| Formula | Symmetry | System | Theory | Remark | Result | measured |
|---|---|---|---|---|---|---|
| YCuAs2 | P4/nmm | (100) surface, 7.7 Å film | r²SCAN | - | surface energy σ 1.1 J/m^2 | - |
| ordered Mg0.4Hg0.2Zn0.4Te(11-20) surface | R3m | thickness t = 9.0 Å | PBEsol+D3(BJ) | - | electron affinity 3.5 eV | - |
| cupric oxide(1 0 1) surface | P4_2/mmc | thickness t = 7.6 Å | PBE+D3(BJ) | - | electron work function 5.3 eV | CuO (C2/c): work function 5.34 eV (photoelectric threshold of semiconductor, surface possibly not fully clean) |
| ZrSnS4 | P3m1 | substitutional N impurity at the S site (N_S) (site 3 of 8), on 1 of 24 sublattice sites | LDA | doubtful | total magnetic moment per cell 1 μB | - |
| SnBiSbTe4 | R3m | - | HSEsol | - | theoretical band gap 0.4 eV | - |
| Ta4N5 | I4/m | - | r²SCAN | - | V/N 11 Å³ per atom | - |
| Bi2Sb4Te5Se4 | - | isolated sheet | GGA-PBE | doubtful: it includes the strain energy of another functional's geometry | mixing energy relative to isostructural Bi2Sb4Te9 and Bi2Sb4Se9 sheets 11.72 meV atom⁻¹ | - |
| bismuth telluride | R-3m | isolated sheet, 2-layer-thick film | PBE+D3(BJ) | - | ionization potential (IP) 5.0 eV | Bi2Te3 (R-3m): ionisation energy 5.3 eV (photoemission threshold) |
| CoNiAl2 | Fm-3m | - | GGA-PBE | - | lattice parameter a 5.758 Å | - |
| ordered AlP0.2Sb0.2As0.6 | P1 | neutral Al-site vacancy (V_Al) (next to 2 As and 2 P), simulation box of 30 atoms | GGA-PBE | doubtful | total magnetic moment per cell 0.001 μB; highest spin magnetic moment among all atomic sites 0.000 μB | - |
| tungsten dichloride dioxide | Pmc2_1 | isolated sheet, 2-layer-thick film | rev-vdW-DF2 | - | ionization potential (IP) 8.1 eV | - |
| Fe2RuPb | Fm-3m | - | GGA-PBE | - | electronic density of states near the Fermi level (within about 0.2 eV) 1.141 states/eV per atom; mean Fermi speed 2.886 10⁵ m/s; spin polarisation in the vicinity of the Fermi level -49.36 %; highest spin magnetic moment among all atomic sites 2.258 μB | - |
| fcc nickel | - | - | GGA-PBE | - | lattice parameter a 3.519 Å; theoretical density 8.947 g/cm³; ⟨d_NN⟩ 2.488 Å; mean nearest-neighbour (NN) distance of nickel for a coordination number of 12 2.488 Å | a = 3.52 Å (fcc, 298 K), density 8.902 g/cm³ (at STP) |
| mercury selenide | - | thin (110)-oriented layer, ca. 9 Å thick, outermost selenium exchanged for tellurium | GGA-PBEsol | - | electron affinity 4.4 eV | - |
| ordered Cs0.5Rb0.5O | Imm2 | - | GGA-PBEsol | - | theoretical smallest direct gap 1.805 eV | - |
| KCuMoN2 | P-4m2 | - | r2SCAN+rVV10 | - | electronic density of states near the Fermi level (within about 0.4 eV) 0.520 states/eV per atom | - |
| W2ReMoO8 | - | isolated sheet | rev-vdW-DF2 | doubtful: it includes the strain energy of another functional's geometry | mixing energy relative to isostructural WMoO4 and WReO4 sheets -1.138 meV atom⁻¹ | - |
| rock-salt AgCl | Fm-3m | (110) surface, 9.6 Å film | GGA-PBEsol | - | ionization potential (IP) 5.5 eV | AgCl (Fm-3m): ionisation energy 6 eV (photoemission threshold) |
| In2TeSe | - | sheet | GGA-PBEsol | doubtful | electron affinity 4.1 eV | - |
| Ge | Ia-3 | - | GGA-PBE | - | electronic density of states near the Fermi level (within about 0.4 eV) 0.215 states/eV per atom | - |
| SnSi3 | R3m | - | GGA-PBEsol | - | lattice parameter a 4.035 Å; unit cell dimension c 19.86 Å | - |
| α-chromium | - | - | RPBE | doubtful | V/N 12 Å³ per atom | volume 11.99 Å³/atom (diffraction) |
| Mg4Zn2O5Cl | P3m1 | two widely spaced dopants | GGA-PBE | - | theoretical largest E_g near the Fermi energy 1.300 eV; theoretical highest occupied to lowest unoccupied eigenvalue gap 1.165 eV | - |
| La2HfZrO7 | Imma | - | MACE-MPA-0 (machine-learned potential) | - | V/N 14 Å³ per atom | - |